formula  symmetry  case  functional  volume [Å3/atom]  measured
InGa2AlP4  P-4m2  +0.5% biaxial strain in the (001) plane  SevenNet-0 (machine-learned potential)  22.2  -
W2CoB2  Immm, no. 71  -  PET-OMAD-S (machine-learned potential)  10.1  volume 10.26 Å³/atom (diffraction)
CsYCdBr6  P312, no. 149  -  HSE06  41.5  -
mercury(II) molybdate  C2/c, no. 15  -  r2SCAN  13.8  volume 13.58 Å³/atom (diffraction)
NbMoS3Se  P3m1, no. 156  -  LDA  18.0  -
Y2SeSTe  Imm2, no. 44  -  PBEsol  30.0  -
In3BP4  P-4m2, no. 115  -  PBEsol  21.4  -
Zr2PtPdAl2  P-6m2, no. 187  -  mBEEF  16.9  -
B2 nickel monoaluminide  -  -  optB88-vdW  12.0  volume 11.96 Å³/atom (diffraction)
ordered In0.25Ga0.75As  Pmm2, no. 25  (010)-plane biaxial strain: +0.5%  PET-OMAD-S (machine-learned potential)  24.2  -
ordered Sn0.375Si0.125Ge0.5  Cm, no. 8  +3% uniaxial deformation along [001]  GFN1-xTB (tight binding)  27.1  -
CaMgTe2  Cmcm, no. 63  -  r2SCAN  32.2  -
InGaAlBAs4  I-4, no. 82  -  PET-OMAD-S (machine-learned potential)  21.3  -
In2SbBi  I-42d, no. 122  -  HSE06  36.7  -
silicon-III  -  -  HSEsol  17.9  volume 18.26 Å³/atom (diffraction)
ordered Cs0.5Rb2.5AuBr2  C2/m, no. 12  -  BEEF-vdW  47.0  -